{"compound": "Pb2CdSnSe4", "space_group": "P3m1", "method": "PET-MAD-S 1.6 (machine-learned potential)", "mean atomic volume [Å^3/atom]": 35.8}
{"compound": "CuTa3Nb2Ru6", "space_group": "P4mm", "method": "HISS", "mean atomic volume [Å^3/atom]": 15.2}
{"compound": "rhenium ditelluride", "space_group": "P63/mmc", "method": "rev-vdW-DF2", "mean atomic volume [Å^3/atom]": 26.0}
{"compound": "La2Ir4GeSi3", "space_group": "P-4m2", "system": "-1.2% biaxial strain in the (001) plane", "method": "PET-OMat-S (machine-learned potential)", "mean atomic volume [Å^3/atom]": 17.8}
{"compound": "kyanite (Al2SiO5)", "space_group": "P-1", "system": "+1% biaxial strain in the (001) plane", "method": "r2SCAN", "mean atomic volume [Å^3/atom]": 9.3, "experiment": "unstrained Al2SiO5 (P-1): volume = 9.17 Å³/atom (298 K, diffraction)"}
{"compound": "ZnMnGe", "space_group": "P4/nmm", "method": "PET-OMat-S (machine-learned potential)", "remark": "not the ground state", "mean atomic volume [Å^3/atom]": 14.8}
{"compound": "ordered Ga0.5Al0.5As0.5Sb0.5", "space_group": "Pmc21", "method": "SG4", "mean atomic volume [Å^3/atom]": 25.6}
{"compound": "Sn3Ge2Si", "space_group": "P3m1", "method": "r2SCAN", "mean atomic volume [Å^3/atom]": 28.4}
{"compound": "Ni12AlP3", "space_group": "P4/mmm", "system": "at 6 GPa", "method": "HSE06", "mean atomic volume [Å^3/atom]": 10.1}
{"compound": "MgRuIrSn", "space_group": "F-43m", "method": "HSE06", "mean atomic volume [Å^3/atom]": 15.4}
{"compound": "Hf2Nb2WC5", "space_group": "R3m", "method": "HSE12s", "mean atomic volume [Å^3/atom]": 11.3}
{"compound": "ScPS2Se2", "space_group": "P1", "method": "HSE06", "mean atomic volume [Å^3/atom]": 25.5}
{"compound": "Hf6MnAsP", "space_group": "P-6", "system": "spins alternating (10-11) planes", "method": "PBEsol", "mean atomic volume [Å^3/atom]": 17.8}
{"compound": "GaAlO3", "space_group": "Cmc21", "method": "rev-vdW-DF2", "mean atomic volume [Å^3/atom]": 10.1}
{"compound": "Pd5SnAs2", "space_group": "Immm", "method": "HSE12s", "mean atomic volume [Å^3/atom]": 16.7}
{"compound": "hexagonal LiO", "space_group": "P63/mmc", "method": "PET-MAD-S 1.6 (machine-learned potential)", "mean atomic volume [Å^3/atom]": 7.9, "experiment": "volume = 8.47 Å³/atom (diffraction)"}
{"compound": "AlGaS2Se", "space_group": "Cm", "method": "PET-OMat-S (machine-learned potential)", "mean atomic volume [Å^3/atom]": 23.6}
{"compound": "Mg4Pt2PdZn", "space_group": "R-3m", "method": "PET-OMat-S (machine-learned potential)", "mean atomic volume [Å^3/atom]": 16.3}
{"compound": "UAgGa", "space_group": "P63/mmc", "method": "r2SCAN", "mean atomic volume [Å^3/atom]": 19.8}
{"compound": "TiMoNiAl5", "space_group": "Pmm2", "method": "PBEsol", "mean atomic volume [Å^3/atom]": 14.5}
{"compound": "ordered CdTe0.5S0.25Se0.25", "space_group": "Cm", "method": "r2SCAN", "mean atomic volume [Å^3/atom]": 31.1}
{"compound": "Sc6AsP2Sb3", "space_group": "C2/m", "system": "-1% biaxial strain in the (010) plane", "method": "PBEsol", "mean atomic volume [Å^3/atom]": 21.1}
{"compound": "CaPbSn2Te4", "space_group": "Imma", "system": "Imma order with 46% unlike pairs", "method": "HSE06", "mean atomic volume [Å^3/atom]": 33.1}
{"compound": "ordered Ca2IrPtAl0.5Ga0.5", "space_group": "C2", "method": "MACE-MPA-0 (machine-learned potential)", "mean atomic volume [Å^3/atom]": 21.2}